In2CoNiSb2 (R3m) by vdW-DF-cx -> electronic DOS in a window of about ±0.2 eV centered on the Fermi energy 0.381 states/eV per atom
TiMo4Al (C2/m), under uniaxial strain of -1.5% in the [001] direction by r2SCAN -> electronic DOS in a window of about ±0.2 eV centered on the Fermi energy 0.756 states/eV per atom, strain energy 3.094 meV atom⁻¹, stress along the uniaxial loading direction (positive for tension) -4.065 GPa
IrCu4Ag (P3m1), +3% uniaxial strain along [11-20], other dimensions held by HISS (remark: doubtful: the average over energy may be far from the value at the Fermi level itself, and can even change the other way) -> electronic DOS in a window of about ±0.2 eV centered on the Fermi energy 0.343 states/eV per atom
NiPd5 (C2/m), in the unit cell of PtPd5 by PBEsol -> electronic DOS in a window of about ±0.2 eV centered on the Fermi energy 1.711 states/eV per atom, spin polarization ratio near the Fermi energy -60.72 %, highest spin magnetic moment among all atomic sites 1.039 μB
Tl2AsBi (I-42d), +2.4% biaxial strain parallel to (110) by r2SCAN -> electronic DOS in a window of about ±0.2 eV centered on the Fermi energy 0.149 states/eV per atom, strain energy 7.945 meV atom⁻¹, mean in-plane stress σ_∥ (positive = tensile) 1.438 GPa
LaGdNi4Ga2 (P-6m2) by LDA+U+SOC -> electronic DOS in a window of about ±0.2 eV centered on the Fermi energy 0.634 states/eV per atom, highest spin magnetic moment among all atomic sites 6.881 μB, maximum absolute local orbital moment 0.006 μB
In3CdBi (P21/m) by HSE06 (remark: doubtful) -> electronic DOS in a window of about ±0.2 eV centered on the Fermi energy 0.399 states/eV per atom
TaV6 (I4/mmm), on the lattice of TaNb6 by HISS (remark: doubtful: this method may have relaxed the cell to another structure than the given one) -> electronic DOS in a window of about ±0.2 eV centered on the Fermi energy 0.789 states/eV per atom
half-Heusler NiMnSb, ε_biax = +2.25% in the (001) plane, all other strains zero by WC -> electronic DOS in a window of about ±0.2 eV centered on the Fermi energy 0.257 states/eV per atom, Fermi velocity averaged over the Fermi surface 7.815 10⁵ m/s, spin polarization ratio near the Fermi energy 94.88 %, highest spin magnetic moment among all atomic sites 3.628 μB [measured: unstrained NiMnSb (F-43m): ordered moment 3.79 μB (for Mn, 15 K, polarized neutron scattering)]
Ta3VCrN5 (R3m) by r2SCAN -> electronic DOS in a window of about ±0.2 eV centered on the Fermi energy 0.366 states/eV per atom, spin polarization ratio near the Fermi energy 13.25 %, highest spin magnetic moment among all atomic sites 2.466 μB
Co5Pd4Ni (P3m1), under uniaxial strain of -2% in the [1-100] direction by PBEsol (remark: doubtful) -> electronic DOS in a window of about ±0.2 eV centered on the Fermi energy 0.993 states/eV per atom, spin polarization ratio near the Fermi energy -66.28 %, strain energy 4.142 meV atom⁻¹
TaMo2Ni (R-3m) by HSEsol -> electronic DOS in a window of about ±0.2 eV centered on the Fermi energy 0.624 states/eV per atom, Fermi velocity averaged over the Fermi surface 4.959 10⁵ m/s
Zr4RhCo3 (P4/mmm) by PBEsol -> electronic DOS in a window of about ±0.2 eV centered on the Fermi energy 1.049 states/eV per atom
TiNiC2 (P4/nmm) by r2SCAN -> electronic DOS in a window of about ±0.2 eV centered on the Fermi energy 0.400 states/eV per atom
IrPtNi3Al5 (P4mm) by r2SCAN -> electronic DOS in a window of about ±0.2 eV centered on the Fermi energy 0.326 states/eV per atom
La3RuGa (Fmmm), +4.5% shear deformation between [001] and [100] by r2SCAN -> electronic DOS in a window of about ±0.2 eV centered on the Fermi energy 0.663 states/eV per atom, strain energy 1.932 meV atom⁻¹, τ_shear 0.518 GPa
Ti4NiGaN2 (P-6m2), -1% uniaxial strain along [1-100] by r2SCAN -> electronic DOS in a window of about ±0.2 eV centered on the Fermi energy 0.669 states/eV per atom, strain energy 0.872 meV atom⁻¹, stress along the uniaxial loading direction (positive for tension) -2.404 GPa
PuRh3 (Pm-3m) by LDA -> electronic DOS in a window of about ±0.2 eV centered on the Fermi energy 4.176 states/eV per atom, Fermi velocity averaged over the Fermi surface 1.013 10⁵ m/s
Ni4Cu3Zn (I4/mmm), -1.6% biaxial strain parallel to (100) by r2SCAN (remark: doubtful: the average over energy may be far from the value at the Fermi level itself, and can even change the other way) -> electronic DOS in a window of about ±0.2 eV centered on the Fermi energy 1.111 states/eV per atom
Mg3LiCu2 (P4/mmm), in the unit cell of Mg3LiAg2 by WC -> electronic DOS in a window of about ±0.2 eV centered on the Fermi energy 0.359 states/eV per atom
PdCo6 (C2/m) by r2SCAN-L -> electronic DOS in a window of about ±0.2 eV centered on the Fermi energy 0.905 states/eV per atom, spin polarization ratio near the Fermi energy -71.00 %, highest spin magnetic moment among all atomic sites 1.747 μB
Co4RuNi (P-6m2) by LDA -> electronic DOS in a window of about ±0.2 eV centered on the Fermi energy 1.003 states/eV per atom, spin polarization ratio near the Fermi energy -41.73 %, highest spin magnetic moment among all atomic sites 1.730 μB
CrPt4NiP (P4/mmm) by BEEF-vdW -> electronic DOS in a window of about ±0.2 eV centered on the Fermi energy 0.921 states/eV per atom, spin polarization ratio near the Fermi energy 81.86 %, highest spin magnetic moment among all atomic sites 2.953 μB
PdPt2SbTe (P2_1/m), in the unit cell of PdPt2AsTe by PBEsol (remark: doubtful: the cells may differ in a second way, such as a distortion that only some of them made, so their differences needn't come from the stated change) -> electronic DOS in a window of about ±0.2 eV centered on the Fermi energy 0.361 states/eV per atom